Simulation summary

* vanadium oxide (V4O9) (space group Pnma), under uniaxial strain of +0.5% in the [010] direction: MACE-MPA-0 (machine-learned potential) volume 12 Å3/atom [lab value: unstrained V4O9 (Pnma): volume = 11.76 Å³/atom (diffraction)]
* wurtzite MgS (space group P63mc): DFT (PBEsol) heat of formation -1.4 eV per atom [lab value: MgS (Fm-3m): formation enthalpy = -347 kJ/mol (298 K)]
* Ta-Pt-Al compound TaPt2Al5 (space group I4/mmm): DFT (PBEsol) mean density of states in a window of roughly ±0.2 eV centred on E_F 0.297 states/eV per atom, shear modulus (VRH average) 75.88 GPa, E_VRH 194.8 GPa, elastic constant C11 245.3 GPa, elastic constant C12 107.5 GPa, elastic constant C13 117.6 GPa
* white tin (Sn): RPA@r2SCAN total energy with respect to the diamond structure 72.24 meV atom⁻¹
* MnRh2Cd4 (space group P4/mmm), on the lattice of MnRh2Ga4: SevenNet-l3i5 (machine-learned potential) bulk modulus B_0 185 GPa
* lanthanum zinc platinum oxide (La2ZnPtO6) (space group C2/m): GW (G0W0@PBE) theoretical smallest direct gap 3.119 eV
* Co-Al-Ni-Cu compound CoAl4Ni2Cu (space group P4mm): PBEsol+SOC magnetization M 0.1 Bohr magnetons per atom
* copper cobalt iodide (Cu2CoI4) (space group Fmm2), (001) plane strained biaxially by +0.75%: DFT (r2SCAN) volume 31 Å3/atom